Simulation summary

HSE06+D3(BJ) gives cuprite (Cu2O) (+1.5% equibiaxial strain in (001), other strain components zero) a calculated energy gap of 1.95 eV. Measurements on unstrained Cu2O (Pn-3m) find a band gap of 2.1 eV (298 K).
PBE predicts that pyrochlore Zr2La2O7 has a calculated energy gap of 3.98 eV.
r²SCAN+rVV10 gives orthorhombic CdGeO2Br2 [Pmm2] (remark: doubtful: the gap is so narrow that the bands may be crossed or inverted) a calculated energy gap of 0.12 eV.
HSE06 gives α-AlF3 a calculated energy gap of 9.94 eV. In experiments on AlF3 (R-3c), the band gap is 11.0 eV (approximate value).
LDA gives CdCl2-type NiCl2 ((0001) biaxial strain, ε = +1%) a calculated energy gap of 0.62 eV. Experiment gives unstrained NiCl2 (R-3m) a band gap of 4.7 eV (single crystal, 100 K, photoconductivity).
HSE06@PBE gives monoclinic Ge3Si3N8 [Cc] (at 10 GPa) a calculated energy gap of 5.46 eV.
LDA gives GaAl3N4 [P-43m] (at 16 GPa) a calculated energy gap of 3.40 eV. Measurements on GaAl3N4 (alloy, P63mc) find a band gap of 5.2 eV (film, doped, 295 K, photoluminescence).
PBEsol predicts that trigonal ScInN2 [P3m1] ([1-100] axis strained uniaxially by -1%) has a calculated energy gap of 1.41 eV.